compound & space group & system & method & remark & V/N [Å³ per atom] & experiment \\
\hline
Tl3Br2I & P-6m2 & +0.5% uniaxial strain parallel to [0001] & PET-OMAD-S (machine-learned potential) & - & 36.9 & - \\
YMn3V3Ge6 & P6mm & - & r2SCAN meta-GGA & doubtful & 15.1 & - \\
CeLaCo2Si2 & P4mm & -1% (001) biaxial strain & PET-OMat-S (machine-learned potential) & - & 19.1 & - \\
Sb3N5 & Imm2 & - & r2SCAN meta-GGA & - & 13.5 & - \\
ordered Ge0.2Si0.8C & R3m & under 3 GPa & DFT-LDA & - & 10.2 & - \\
ordered Ge0.8Si0.2 & Imma & -1% (010) biaxial strain & GGA-PBE & - & 22.9 & - \\
B11 ZrAg & P4/nmm & - & GGA-PBEsol & - & 19.4 & volume = 19.85 Å³/atom (diffraction) \\
RbYAl8 & C2/m & +1.5% (010) biaxial strain & DFT-LDA & - & 21.1 & - \\
CsAuBr2Cl & Cm & under 2 GPa & SevenNet-l3i5 (machine-learned potential) & doubtful & 31.5 & - \\
TaN & P6_3/mmc & - & PET-OMat-S (machine-learned potential) & - & 10.9 & volume = 9.89 Å³/atom (diffraction) \\
In2GaSb3 & I-4m2 & +3% (001) biaxial strain & GGA-PBE & - & 35.3 & - \\
L12 Cu3Ag & - & -1% (001) biaxial strain & r2SCAN meta-GGA & - & 12.9 & - \\
LiInF4 & R-3m & - & PET-MAD-S 1.6+D3(BJ) (machine-learned potential) & - & 11.4 & LiInF4 (Pbcn): volume = 11.54 Å³/atom (diffraction) \\
LaGe2TaO8 & I-4m2 & - & revPBE & - & 13.3 & - \\
TiMo3N4 & P-6m2 & +2% (11-20) biaxial strain & GGA-PBE & - & 10.3 & - \\
SiO2 & I-4m2 & - & BKS (force field) & - & 21.6 & SiO2 (P3121): volume = 12.56 Å³/atom (diffraction) \\
In3AlN2P2 & P3m1 & - & GGA-PBEsol & - & 18.6 & - \\
Cs2LiMnC6N6 & Fm-3m & - & GGA-PBE & - & 19.3 & volume = 18.96 Å³/atom (diffraction) \\
ZnCd2Hg3S3Te3 & Cm & +1% (001) biaxial strain & GGA-PBEsol & - & 28.8 & - \\
t-ZrO2 & - & +2% (001) biaxial strain & MACE-MPA-0 (machine-learned potential) & - & 12.1 & unstrained ZrO2 (P42/nmc): volume = 11.16 Å³/atom (diffraction) \\
Fe2Co2PtNi3 & P4mm & - & MACE-MPA-0 (machine-learned potential) & - & 11.9 & - \\
ordered MoS1.5Se0.5 & Imm2 & +3% (001) biaxial strain & PET-OMat-S+D3(BJ) (machine-learned potential) & - & 18.9 & - \\
NiFe & Pm-3m & under 5 GPa & GGA-PBE & - & 11.4 & NiFe (P4/mmm) at ambient pressure: volume = 11.49 Å³/atom (diffraction) \\
MoNBr & Cmmm & under 6 GPa & CHGNet 0.3.0 (machine-learned potential) & doubtful: it relaxed to a cell whose proportions differ from the given one's by over 8% & 16.8 & - \\
B20 RuGe & P2_13 & under 8 GPa & DFT-LDA & - & 13.3 & - \\
CrB-type CaSi & - & -2% uniaxial strain parallel to [010] & GGA-PBEsol & - & 22.8 & unstrained CaSi (Cmcm): volume = 24.22 Å³/atom (diffraction) \\
In2GaAlSe6 & P-6m2 & - & TPSS & - & 25.1 & - \\
In2TeS & Ima2 & - & r2SCAN meta-GGA & - & 29.8 & - \\
SnCSi6 & P-42m & +0.75% uniaxial strain parallel to [001] & GFN1-xTB (tight binding) & - & 19.8 & - \\
TaIr3O8 & Cmmm & -1.5% uniaxial strain parallel to [001] & SevenNet-l3i5 (machine-learned potential) & - & 11.3 & - \\
HfVTiN3 & P3m1 & - & GGA-PBEsol & - & 9.7 & - \\
KLaHf2O6 & Amm2 & - & GGA-PBE & - & 14.1 & - \\